DFT results

C3Mo4V2 in P31m by optB88-vdW → volume 12.1 A^3/atom
Ga2MgSe3Te in P1, +0.75% uniaxial strain parallel to [010] by DFT (PBEsol) → strain energy 0.144 meV/atom, longitudinal stress in uniaxial tension (+) or compression (−) 0.231 GPa
Al2Co2Si in P-3m1, +1% uniaxial strain parallel to [0001] by HSE06 hybrid DFT → minimum optical phonon frequency ω_min at the Γ point (imaginary modes negative) 239.4 cm-1
Cl2F4Rb2Ti in C2/m by HSE06 hybrid DFT → volume 22.3 A^3/atom
scheelite-type YVO4 in I41/a, -1% uniaxial strain along [001] by PET-OMat-S (machine-learned potential) → volume 12.1 A^3/atom; vs measured: unstrained YVO4 (I41/amd): volume 13.28 Å³/atom (diffraction)
Ca4FeN2NiPt2 in I4/mmm by r2SCAN meta-GGA → heat of formation -0.78 eV per atom
Au4PdSc in C2/m by r2SCAN meta-GGA → λ_e-ph 0.278, electron mean free path at 300 K 9.837 nm
Au2HgSiTe4 in I-42m by r2SCAN meta-GGA → density 7.597 g/cm³, mean nearest-neighbour distance 2.644 Å, unit-cell parameter a 6.354 Å, c-axis lattice parameter 12.27 Å, avg. NN distance at the Si site (4 neighbors) 2.563 Å
AgHg2InSe4 in I-42m by rev-vdW-DF2 → K_0 46 GPa
AsPb4Sb3Sr2 in Cm by PET-OMAD-S (machine-learned potential) → K_0 33 GPa
Sr3Al2MoO9 in P-3m1 by PET-MAD-S 1.6+D3(BJ) (machine-learned potential) → Voigt–Reuss–Hill shear modulus 112.6 GPa, Young's modulus (Voigt–Reuss–Hill average) 277.7 GPa, elastic stiffness coefficient c11 345.0 GPa, elastic stiffness coefficient c12 98.41 GPa, elastic stiffness coefficient c13 78.43 GPa, elastic stiffness coefficient c33 358.4 GPa
Au3Nb in P6_3/mmc by PET-OMat-S (machine-learned potential) → volume 18.0 A^3/atom
IrMgTiZn in F-43m by r2SCAN meta-GGA → density of states within about 0.2 eV of the Fermi energy 0.708 states/eV per atom, mean Fermi velocity ⟨v_F⟩ 3.442 10⁵ m/s, Drude ħω_p (rms average over x, y and z) 4.051 eV, orientationally averaged ρλ figure of merit 11.16 10⁻¹⁶ Ω m²
SrIr5 in P6/mmm by SCAN → density of states within about 0.2 eV of the Fermi energy 1.252 states/eV per atom
As3GaIn3Sb in Pm by r2SCAN meta-GGA (remark: without LO-TO splitting) → maximum zone-center phonon frequency (no LO-TO splitting) 224 cm-1
BeGe2P4Pb in I-4 by DFT (PBEsol) → volume 21.1 A^3/atom